Calculated properties

trigonal LuInGa<sub>2</sub>O<sub>6</sub> (space group P31m) by r2SCAN -> effective mass of electrons 0.30 m0
monoclinic RbBiO<sub>2</sub> (space group C2/c) by HSE06 (remark: without LO-TO splitting) -> top zone-centre optical mode 575 1/cm
BiAl2S4 (space group #126) by r2SCAN+rVV10 -> highest zone-centre vibrational wavenumber excluding the longitudinal-optical (LO) shift 531 1/cm, wavenumber of the most intense Raman band in the 120–400 cm⁻¹ region 208 1/cm, scattering efficiency S of the strongest band at Raman shifts from 120 to 400 cm⁻¹ 1083.5 10⁻⁹ per cm and steradian, total Raman scattering efficiency in the 120–400 cm⁻¹ range (excluding LO modes) 1902.5 10⁻⁹ per cm and steradian, fraction of the full spectrum's integrated Raman intensity due to the strongest line from 120 to 400 cm⁻¹ 26 %
TaNi4 (space group I4/m) by PBE -> ρ<sub>calc</sub> 11.39 g/cm^3, energy above the lowest-energy combination of other phases 34 meV/atom, crystal binding energy relative to isolated atoms 5.69 eV atom⁻¹, D(E<sub>F</sub>) 1.34 per eV per atom
AgNbCl6 (space group P312) by r2SCAN+rVV10 -> heat of formation -1.35 eV atom⁻¹
tetragonal LaPd<sub>3</sub> (space group I4/mmm) by r2SCAN+rVV10 -> volume 18.5 Å3/atom; vs experiment: LaPd3 (Pm-3m): volume 18.89 Å³/atom (diffraction)
cubic CaPtSi (space group F-43m) by r2SCAN -> volume 21.1 Å3/atom
hexagonal YbGaSi (space group P-6m2) by r2SCAN -> net spin moment 0.00 μ_B/atom